Calculated properties

At the r²SCAN level, NaAu(NO₃)₄ (#14) shows a ΔEf of -0.44 eV atom⁻¹. At the HSE level, Au₃Ga (#63) shows a theoretical VBM–CBM gap of 0.00 eV. According to r²SCAN, La₂InSn₅ (#55) has an avg. Im ε_inter for λ from 800 to 2500 nm of 61. At the r²SCAN level, Ca₈PdAg₂ (#8) shows a mean Ca Bader volume of 22.8 Å^3, a mean Pd Bader volume of 59.3 Å^3 and a mean Ag Bader volume of 62.4 Å^3. At the r²SCAN level, AuSbF₆ (#225) shows a theoretical VBM–CBM gap of 0.79 eV. At the r²SCAN + SOC level, C6H22B10Ge2 (P2/c) shows a spin splitting of the valence band of 0.00 meV, a coefficient α of the SOC-induced valence-band spin splitting of 0.00 eV Å, a spin splitting ΔCB of 0.00 meV and a conduction band spin splitting parameter αc of 0.00 eV Å. At the r²SCAN+rVV10 level, 193Ir Mössbauer spectroscopy of Sr₄IrCl₃ (#13) shows an Ir isomer shift δ (vs. Ir metal) of 2.36 mm/s. At the HSE level, LiCl (lithium chloride) (#186) shows a theoretical direct gap Eg^dir of 7.35 eV and a theoretical Eg^SOC of 7.33 eV. Experiment gives LiCl (NaCl structure, Fm-3m) a band gap of 9.4 eV. At the r²SCAN level, ScTaNi₂Sn₂ (#160) shows a mean Sc Bader volume of 11.3 Å^3, a mean Ta Bader volume of 16.5 Å^3, a mean Ni Bader volume of 16.9 Å^3 and a mean Sn Bader volume of 23.7 Å^3. According to r²SCAN, PrMg₂Ni₉ (#166) has a N(EF) of 0.68 per eV per atom. According to HSE, orthorhombic bismuth chromite has a theoretical direct gap Eg^dir of 3.57 eV and a theoretical Eg^SOC of 2.82 eV. When BiCrO3 (monoclinic distorted perovskite, C2/c) is measured, the band gap is 1.4 eV (powder, soft X-ray emission and absorption). At the r²SCAN+U level, Ba4CePu3O12 (Cm) shows a valence band edge splitting ΔEv between spin channels of 1.45 eV and an energy of the other spin channel's band edge above the conduction band minimum of 0.02 eV. At the r²SCAN level, Ta₃Nb₄W₄ (#12) shows a ΔEf of -0.04 eV atom⁻¹. According to r²SCAN+rVV10, VS₂Br₂ (#2) has an electron effective mass m* (in-plane) of 7.1 m0, a DOS effective mass md* of the conduction band of 9.3 m0, a conduction band effective density of states Nc at 300 K of 7.1e+20 per cm³, a spacing of the two lowest conduction bands in the spin channel of the CBM of 0.08 eV, a mh* of 4.3 m0 and an in-plane hole effective mass m*h,∥ of 4.4 m0. According to r²SCAN, Mg₄Cu₂Ga₃ (#12) has an avg. Bader charge (Mg) of 1.48 e, an avg. Bader charge (Cu) of -1.29 e and an avg. Bader charge (Ga) of -1.12 e. At the r²SCAN level, Sc₂GaS (#63) shows a ΔEf of -1.42 eV atom⁻¹. At the r²SCAN level, Y6ZnAl5 (Cmmm) shows a bare Drude plasma energy of 3.35 eV, a minimum unscreened plasma energy over polarizations of 3.17 eV, a lowest plasmon energy of 13.50 eV, a plasmonic quality factor −ε1/ε2 at 633 nm of 0.04, an opaque-surface solar absorptance α_sol of 43 % and a T_vis of a 10 nm film of 17 %. According to r²SCAN, MgAu₅In₂ (#139) has an imaginary dielectric function ε2 (interband only) at 0.5 eV of 102, an imaginary dielectric function ε2 (interband only) at 0.75 eV of 56, an imaginary dielectric function ε2 (interband only) at 1 eV of 39, an imaginary dielectric function ε2 (interband only) at 1.25 eV of 28, an imaginary dielectric function ε2 (interband only) at 1.5 eV of 25 and an imaginary dielectric function ε2 (interband only) at 2 eV of 17. At the r²SCAN level, Yb₂FeAl₃ (#166) shows an imaginary dielectric function ε2 (interband only) at 0.5 eV of 65, an imaginary dielectric function ε2 (interband only) at 0.75 eV of 61, an imaginary dielectric function ε2 (interband only) at 1 eV of 39, an imaginary dielectric function ε2 (interband only) at 1.25 eV of 34, an imaginary dielectric function ε2 (interband only) at 1.5 eV of 28 and an imaginary dielectric function ε2 (interband only) at 2 eV of 19. According to r²SCAN shifted to the HSE06 gap, ZnSnP₂O₇ (#2) has a n (λ = 589 nm, E at 33° to c) of 1.84, a principal refractive index at 589 nm (30° from b) of 1.87 and a refractive index at 589 nm for light polarized at 37° to a of 1.94. At the r²SCAN level, 121Sb Mössbauer spectroscopy of Ca₂Pd₃Sb₂ (#12) shows a Sb isomer shift relative to InSb of 1.14 mm/s, a nuclear quadrupole coupling constant of antimony of 6.30 mm/s, a Vzz at the Sb nucleus of -14.4 ×10²¹ V/m² and a Sb-site field-gradient asymmetry parameter of 0.85. According to r²SCAN+rVV10, TaSiTe (#129) has a cell volume per atom of 21.0 Å³/atom. At the r²SCAN+U level, Dy₂VO₅ (#14) shows a minimum vanadium–oxygen bond distance d_min of 1.76 Å and a minimum dysprosium–oxygen bond distance d_min of 2.23 Å. At the r²SCAN level, LaY₂Cu₂ (#127) shows an imaginary dielectric function ε2 (interband only) at 3 eV of 7.8 and an imaginary dielectric function ε2 (interband only) at 5 eV of 6.0. According to r²SCAN, Nd2Rh2In (P4/mbm) has a real relative permittivity (n² − k²) at 633 nm of -4.7 and an ε2 at 633 nm of 20. At the r²SCAN level, RbGdBeF₆ (#11) shows a m*h,b of 9.6 m0 and an effective hole mass along the crystallographic c axis of 16 m0. According to r²SCAN, 121Sb Mössbauer spectroscopy of LaPdSbO₆ (#149) has a Sb isomer shift relative to InSb of 7.36 mm/s, a nuclear quadrupole coupling constant of antimony of -2.10 mm/s, a Vzz at the Sb nucleus of 4.80 ×10²¹ V/m² and a Sb-site field-gradient asymmetry parameter of 0.00. According to r²SCAN+rVV10, Tc₃Se₄Cl (#2) has a m*h (12° off [11̄1̄]) of 0.47 m0, a valence-band hole effective mass at an angle of 5° to a of 0.68 m0 and a m*h (22° off [111̄]) of 1.2 m0. At the r²SCAN+U level, YNiO₃ (yttrium nickelate) (#167) shows a R at λ = 450 nm of 12 %, a R at λ = 550 nm of 19 %, a R at λ = 633 nm of 18 % and a R at λ = 650 nm of 18 %. At the r²SCAN level, V2Co9Ni (P4/mmm) shows a (ρλ)_max (worst transport axis) of 11.5 ×10⁻¹⁶ Ω m² and a transport spin polarization Pt of -37 %. According to r²SCAN, EuAg₂InS₄ (#121) has a plasma energy of 2.10 eV, an rms Fermi velocity ⟨v_F²⟩^(1/2) of 1.95 ×10⁵ m/s, a ρ0 × λ of 37.1 ×10⁻¹⁶ Ω m², a minimum plasma frequency of 0.72 eV, a maximum plasma frequency of 2.52 eV and a product of resistivity and electron mean free path along the most favourable axis of 27.6 ×10⁻¹⁶ Ω m². According to r²SCAN shifted to the HSE06 gap + SOC, RbSrSbCl6 (P312) has an index of refraction at 589 nm for light polarized perpendicular to the c-axis of 1.86 and a c-axis refractive index at 589 nm of 1.83.